* MnFe2Ni3 (Amm2), (010) surface, 6.9 Å film: HSE06 theoretical band gap 0.00 eV
* Sr2Ag (C2/m), (001) surface, 7.5 Å film: PBEsol surface energy 0.50 J/m²
* BaCaZn(010) surface (C2/m, No. 12), 6.7 Å film: HSEsol density of states within about 0.2 eV of the Fermi level 0.896 states/eV per atom
* Co2CrFe (I-4m2, No. 119), neutral chromium antisite on the iron site, 32-atom cell: PBEsol (remark: doubtful) density of states within about 0.4 eV of the Fermi level 1.272 states/eV per atom, spin polarisation near the Fermi level -14.47 %, net spin moment of the cell 14.53 μB, largest spin moment on one atom 1.893 μB
* MgIrPtZn (F-43m), Pd substituting for Pt, 1 in 8: r²SCAN+D3(BJ) substitution energy 0.24 eV
* InPd4Sc2Y (R-3m, No. 166), hafnium-for-yttrium substitution, 1 in 4: PBEsol+SOC density of states within about 0.4 eV of the Fermi level 0.582 states/eV per atom
* TiRuP (P-62m), (10-10) surface, 5.4 Å film: HSE06 density of states within about 0.2 eV of the Fermi level 0.602 states/eV per atom
* Cd2Hg3Te8Zn3 (P-4, No. 81), antimony-for-zinc substitution (site 2 of 2), 1 in 6: r²SCAN (remark: doubtful) substitution energy 2.45 eV
* CaTi2O4-type Al2MgO4, germanium-for-oxygen substitution (next to 3 Al), 1 in 24: PBE0 theoretical widest gap near the Fermi level 3.181 eV, theoretical gap between filled and empty levels 2.494 eV
* AlAu6La2 (P-3m1, No. 164), neutral interstitial gold, 27-atom cell, from the pure elements: SevenNet-0 (machine-learned potential) formation energy 0.45 eV
* Au2BaGa2 (I4/mmm, No. 139), palladium-for-gold substitution, 1 in 10: r²SCAN substitution energy -0.10 eV
* PdPtZn4, (100)-oriented slab, about 8 Å thick (on the ordered crystal's own axes), with Cd for the outermost Zn: HSE06 theoretical band gap 0.00 eV
* Au6Cu7(10-11) surface (R-3m, No. 166), 4.2 Å film: r²SCAN (remark: doubtful) density of states within about 0.2 eV of the Fermi level 0.301 states/eV per atom
* PbSe (P63/mmc, No. 194): PET-OMAD-S (machine-learned potential) volume 28.8 Å³ per atom [lab value: PbSe (Fm-3m): volume 28.45 Å³/atom (120 K, diffraction)]
* As4BeMgSi2 (I-4, No. 82): PBEsol volume 21.1 Å³ per atom
* filled beta-Mn-type Mo3NNi2, carbon-for-nitrogen substitution, 1 in 4: HSE06 (remark: doubtful: the average over energy may be far from the value at the Fermi level itself, and can even change the other way) density of states within about 0.4 eV of the Fermi level 0.472 states/eV per atom